{"compound": "Y4IrTe3", "space_group": "Cmmm", "system": "P2/m order", "method": "PET-OMAD-S (machine-learned potential)", "average volume per atom [Å³/atom]": 27.2}
{"compound": "CdI2-type silicon disulfide", "method": "HSE06+D3", "average volume per atom [Å³/atom]": 18.3, "experiment": "SiS2 (I-42d): volume = 21.34 Å³/atom (diffraction)"}
{"compound": "ordered Sr0.5Ca0.5Se2", "space_group": "P4/nbm", "system": "at the lattice parameters of SrCaTe4", "method": "GW (G0W0 from r2SCAN)", "calculated minimum direct band gap [eV]": 2.961, "50th-percentile optical transition energy [eV]": 6.636}
{"compound": "MnRhPd6", "space_group": "Fmmm", "system": "at the lattice parameters of MnRhNi6", "method": "DFT (PBEsol)", "degree of spin polarisation around EF [%]": 29.13, "maximum site-projected spin moment [Bohr magnetons]": 2.636}
{"compound": "BaRhIrSn2", "space_group": "P4/nmm", "method": "DFT (PBEsol)", "average volume per atom [Å³/atom]": 22.8}
{"compound": "CaAl2As2", "space_group": "P6_3/mmc", "method": "optPBE-vdW", "average volume per atom [Å³/atom]": 23.9}
{"compound": "Sc2Cu2Al2InSn", "space_group": "Cmmm", "method": "DFT (PBEsol)", "average volume per atom [Å³/atom]": 17.4}
{"compound": "Cu2HgPbSe2Te2", "space_group": "C2", "method": "MACE-MPA-0 (machine-learned potential)", "remark": "without LO-TO splitting", "maximum zone-center phonon frequency (no LO-TO splitting) [1/cm]": 170}
{"compound": "body-centered cubic niobium", "system": "-1.6% biaxial strain parallel to (110)", "method": "HSE06 hybrid DFT", "average volume per atom [Å³/atom]": 17.8, "experiment": "unstrained Nb (Im-3m): volume = 18.07 Å³/atom (diffraction)"}
{"compound": "Sn2MgO3", "space_group": "Pmn2_1", "system": "+1% biaxial strain parallel to (001)", "method": "r2SCAN meta-GGA", "electron band mass [m0]": 0.47}
{"compound": "Pd2NiSi4", "space_group": "R-3m", "method": "r2SCAN meta-GGA", "density of states within about 0.2 eV of the Fermi energy [states/eV per atom]": 0.323}
{"compound": "CuZrF6", "space_group": "P-31c", "method": "r2SCAN meta-GGA", "density of states within about 0.4 eV of the Fermi energy [states/eV per atom]": 0.335, "degree of spin polarisation around EF [%]": -100, "maximum site-projected spin moment [Bohr magnetons]": 0.807}
{"compound": "ordered Li4Sn0.5Ge0.5O4", "space_group": "Amm2", "system": "sheared by +1.5% between the [010] and [001] axes", "method": "GW (G0W0 from r2SCAN)", "onset energy of strong light absorption (abs. coeff. 10/μm) [eV]": 6.364, "R at 589 nm [%]": 5.947, "refractive index at 589 nm": 1.645, "Im(ñ) at 589 nm": 0.000, "refractive index at 193 nm": 1.995, "Im(ñ) at 193 nm": 0.170}
{"compound": "YNi2Ga", "space_group": "P6_3/mmc", "method": "PET-OMat-S (machine-learned potential)", "softest optical mode frequency at q = 0 (negative if unstable) [1/cm]": 78.74}
{"compound": "V5CuOs4", "space_group": "P4/mmm", "method": "DFT (PBEsol)", "density [g/cm³]": 13.64, "average nearest-neighbour interatomic distance [angstrom]": 2.563, "lattice parameter a [angstrom]": 2.997, "c-axis lattice parameter [angstrom]": 14.63, "average Os-site bond length (13 nearest neighbors) [angstrom]": 2.737}
{"compound": "Ni2AgRu4", "space_group": "Imm2", "method": "PET-OMat-S (machine-learned potential)", "remark": "without LO-TO splitting", "maximum zone-center phonon frequency (no LO-TO splitting) [1/cm]": 260}
{"compound": "SrNiAl2", "space_group": "Cmcm", "method": "SCAN+rVV10", "remark": "doubtful: it includes the strain energy of another functional's geometry", "formation energy [eV atom⁻¹]": -0.46}
{"compound": "SbAlF6", "space_group": "R-3", "method": "evGW0@r2SCAN", "calculated minimum direct band gap [eV]": 7.992}
{"compound": "Pb6SSeTe4", "space_group": "Cm", "method": "r2SCAN+rVV10", "remark": "doubtful", "electron band mass [m0]": 0.21}
{"compound": "Sr2PtO2F2", "space_group": "I4/mmm", "method": "SevenNet-l3i5 (machine-learned potential)", "formation energy [eV atom⁻¹]": -2.55}
{"compound": "C5H5NO3", "space_group": "P-1", "method": "DFT-LDA", "remark": "doubtful", "orientationally averaged effective hole mass (harmonic average) [m0]": 5.023}
{"compound": "ordered PtGeTe0.5Se0.5", "space_group": "P2_1", "system": "uniaxially strained by -2% along [010]", "method": "DFT (PBEsol)", "E_strained − E_unstrained [meV atom⁻¹]": 5.610, "uniaxial tensile stress (negative in compression) [GPa]": -4.558}
{"compound": "Mg2Mn2S3Se", "space_group": "R3m", "method": "r2SCAN meta-GGA", "remark": "not the ground state", "total magnetic moment per atom [Bohr magnetons per atom]": 1.25}
{"compound": "ordered Ge0.8Si0.2C", "space_group": "Cm", "system": "uniaxially strained by +0.5% along [010]", "method": "MACE-MPA-0 (machine-learned potential)", "average volume per atom [Å³/atom]": 12.1}
{"compound": "K2ZrCl4Br2", "space_group": "I4/m", "method": "TM", "formation energy [eV atom⁻¹]": -2.00}
{"compound": "InGeP", "space_group": "P3m1", "method": "r2SCAN meta-GGA", "onset energy of strong light absorption (abs. coeff. 10/μm) [eV]": 1.908, "R at 589 nm [%]": 41.34, "refractive index at 589 nm": 4.328, "Im(ñ) at 589 nm": 1.061, "refractive index at 193 nm": 1.225, "Im(ñ) at 193 nm": 2.582}
{"compound": "Cr3C", "space_group": "Pnma", "method": "HISS", "average volume per atom [Å³/atom]": 9.2}
{"compound": "carbon tetrachloride (CCl4)", "space_group": "Fdd2", "method": "r2SCAN+D3(BJ)", "electron band mass [m0]": 1.89}
{"compound": "Sn4FeAl2O", "space_group": "P-3m1", "method": "DFT (PBEsol)", "formation energy [eV atom⁻¹]": -0.05}
{"compound": "anatase-type tin dioxide", "method": "DFT (PBEsol)", "average volume per atom [Å³/atom]": 13.8, "experiment": "SnO2 (P42/mnm): volume = 11.92 Å³/atom (diffraction)"}
{"compound": "MoPtSe3Te", "space_group": "Cm", "method": "PBEsol+DMFT", "maximum dynamically screened moment of a d shell in the paramagnetic state [Bohr magnetons]": 0.359, "largest instantaneous d-shell magnetic moment [Bohr magnetons]": 1.836, "effective mass enhancement": 1.166}
{"compound": "Te2Se", "space_group": "R3m", "method": "M06-SX", "calculated bandgap [eV]": 0.96}